First-principles data

Task: estimate the r2SCAN+D3(BJ) result for Al4 In1 Sb5 (space group Imm2) (remark: doubtful: it includes the strain energy of another functional's geometry).
Answer: formation energy from the elements -0.21 eV per atom

Task: estimate the LDA result for K2 S1 Se1 (space group P63mc) (+3% (0001) biaxial strain).
Answer: strain-induced change in total energy 8.498 meV atom⁻¹ and average in-plane normal stress (+ tensile, − compressive) 1.539 GPa

Task: estimate the PBEsol result for Al1 O4 Ta1 (space group C2/c) (remark: without LO-TO splitting).
Answer: highest phonon wavenumber at q = 0 (without LO–TO splitting) 801 1/cm

Q: What does MS0 give for In1 N3 Sc2 (space group Immm) (uniaxially strained by +2% along [100])?
A: The strain-induced change in total energy is 4.786 meV atom⁻¹ and the stress along the uniaxial loading direction (positive for tension) is 6.998 GPa.

Q: What does PBEsol give for TiMo5Sb2 (space group P-4m2) (on the lattice of TiV5Sb2)?
A: The density of electronic states g(E) within roughly 0.2 eV on either side of the Fermi level is 0.493 states/eV per atom.

Task: estimate the HSE06 result for GaAl3As4 (space group P2/m).
Answer: density of electronic states g(E) within roughly 0.4 eV on either side of the Fermi level 0.216 states/eV per atom

Q: What does HSE06 give for K1 S2 Sb1 (space group C2/c) (uniaxially strained by -1.5% along [010])?
A: The theoretical band gap is 2.28 eV.
In the lab, unstrained K1 S2 Sb1 (C2/c) shows a band gap of 1.67 eV (polycrystal, 300 K, database entry flagged as not calculated).

Task: estimate the LDA result for In2 Mg1 Sr1 (space group Fm-3m).
Answer: polycrystalline longitudinal sound velocity 3.324 km/s, transverse acoustic velocity v_T in polycrystalline form 1.643 km/s and Debye temperature from elastic constants 186.4 K